Simulation summary

When a neutral vacant In site in Heusler LiAg2In (Fm-3m, cubic) (32-atom cell) is calculated with MS2, the density of states within about 0.4 eV of the Fermi level is 0.287 states/eV per atom.
We ran r2SCAN on a neutral vacant N site in cubic Al1 N1 (F-43m, cubic) (54-atom cell) and found that its largest spin moment on one atom is 0.026 μB.
When orthorhombic N4 Sc1 Ti3 (Cmmm, orthorhombic) is calculated with PBEsol, the formation energy is -1.98 eV per atom.
When Ba2N (R-3m) is calculated with r2SCAN+D3(BJ)+SOC, the density of states within about 0.2 eV of the Fermi level is 0.504 states/eV per atom and the mean Fermi velocity is 3.205 10⁵ m/s.
We ran revPBE on a (11-20)-oriented trigonal Al1 In1 N3 Sc1 surface (P3m1, trigonal) (7.8 Å film) (remark: doubtful: it includes the strain energy of another functional's geometry) and found that its surface energy is 1.95 J/m².
When SiO2 (phase not stated) is measured, the electron affinity is 0.9 eV. When a (110) slab of stishovite (SiO2) (P42/mnm, tetragonal) (11.8 Å film) is calculated with PBE, the electron affinity is 3.85 eV.
We ran PBEsol on Mg substituting for Ag (site 3 of 3) in Ag3Sb (Pmm2) (1 in 24) and found that its density of states within about 0.4 eV of the Fermi level is 0.258 states/eV per atom.
When GeSi8C3 (P3m1) is calculated with revPBE+D3(BJ), the density of states within about 0.4 eV of the Fermi level is 0.203 states/eV per atom.
When a (001)-cut slab of Al2 Cu1 Mg1 (about 14 Å thick, with Ge for the outermost Al) is calculated with LDA, the density of states within about 0.2 eV of the Fermi level is 0.302 states/eV per atom.
In experiments on TiO2 (P42/mnm), the ionisation energy is 7.36 eV (single crystal, (001) face, photoelectron spectroscopy). When a (001) slab of TiO2(B) (C2/m, monoclinic) (18.8 Å film) is calculated with PBE (remark: doubtful: the k-points may have missed a band edge, or a crossing of bands), the ionization energy is 7.07 eV.
When orthorhombic Al1 Ga1 N2 (Pmn21, orthorhombic) is calculated with HSE06@PBE, the calculated band gap is 4.04 eV.
We ran PBE on a (11-20)-oriented rhombohedral Ga1 In1 Li3 surface (R3m, rhombohedral) (9.2 Å film) and found that its work function is 3.80 eV.
When a 2D sheet of rhombohedral Ga1 In1 S1 Se1 (R3m, rhombohedral) (2 layers) is calculated with PBE+D3(BJ) (remark: doubtful), the ionization energy is 5.82 eV.
We ran r2SCAN on Hf substituting for Nb (site 5 of 6) in Nb2AsP (Cm) (16.7% Hf) (remark: doubtful) and found that its density of states within about 0.4 eV of the Fermi level is 0.384 states/eV per atom.
When orthorhombic Ag1 Au1 In2 Sn1 (Amm2, orthorhombic) is calculated with PBE (remark: doubtful: it includes the strain energy of another functional's geometry), the energy of mixing from AuIn2Sn2 and AuIn2Ag2 in the Fmm2 structure is 22.87 meV/atom.
We ran PBE on WVO4 (Cmmm) and found that its volume is 10.9 Å³ per atom.